{"formula": "trigonal HgCdMg2Te4", "sg": "P3m1", "xc": "SevenNet-0+D3(BJ) (machine-learned potential)", "enthalpy of formation [eV atom⁻¹]": -0.52}
{"formula": "Sn4S3Se3Te2", "sg": "P3m1", "xc": "r2SCAN+rVV10", "lowest optical phonon frequency at Γ (imaginary shown as negative) [cm⁻¹]": 15.83}
{"formula": "trigonal MgCa2S3", "sg": "P-3m1", "xc": "WC", "enthalpy of formation [eV atom⁻¹]": -1.97}
{"formula": "cubic AgCu2Ru", "sg": "F-43m", "xc": "HSEsol", "remark": "without LO-TO splitting", "highest Γ-point phonon frequency [cm⁻¹]": 213}
{"formula": "tetragonal PbCa4TeSe4", "sg": "I4/m", "xc": "DFT-r2SCAN", "lowest optical phonon frequency at Γ (imaginary shown as negative) [cm⁻¹]": 53.79, "ε∞ (isotropic average)": 7.163, "static refractive index n(0) averaged over directions": 2.676, "optical anisotropy Δn (ne − no)": 0.553}
{"formula": "CrIrAu2", "sg": "P4/mmm", "xc": "PBEsol+SOC", "net magnetic moment μ [μB/atom]": 0.81}
{"formula": "Cu3Au-type SnNi3", "case": "uniaxial strain ε = +1.6% along [001]", "xc": "DFT-HSE06", "cell volume per atom [Å3/atom]": 12.6, "lab value": "unstrained SnNi3 (Pm-3m): volume 13.03 Å³/atom (diffraction)"}
{"formula": "niobium metal (Nb)", "case": "(001) biaxial strain, ε = +2%", "xc": "SG4", "density of states within about 0.2 eV of the Fermi energy [states/eV per atom]": 1.531, "⟨vF⟩ [10⁵ m/s]": 5.448, "direction-averaged ωp [eV]": 9.165, "Drude plasma frequency for light polarized in the basal plane [eV]": 9.015, "Drude plasma frequency for light polarized along c [eV]": 9.459, "⟨ρλ⟩ (orientational average) [10⁻¹⁶ Ω m²]": 3.923, "lab value": "unstrained Nb (Im-3m): plasma energy 7.91 eV (from infrared Drude fit, optical), plasma energy 7.21 eV (from infrared Drude fit, optical), product of resistivity and mean free path 3.72 10⁻¹⁶ Ω m² (the material constant of Mayadas et al.)"}
{"formula": "trigonal Ga3AlP3Sb", "sg": "P3m1", "xc": "DFT-HSE06", "computed minimum direct band gap [eV]": 0.490, "hole conductivity effective mass (directional harmonic mean) [m_0]": 0.210}
{"formula": "orthorhombic BaSbBi", "sg": "Cmmm", "case": "external pressure of 4.5 GPa", "xc": "DFT-PBEsol", "lowest optical phonon frequency at Γ (imaginary shown as negative) [cm⁻¹]": -57.89}
{"formula": "Zr2PbGeS6Se2", "sg": "Cm", "xc": "r2SCAN+rVV10", "enthalpy of formation [eV atom⁻¹]": -1.04}
{"formula": "cubic magnesium peroxide (MgO2)", "sg": "Pa-3", "xc": "PET-OMAD-S (machine-learned potential)", "compression modulus [GPa]": 131}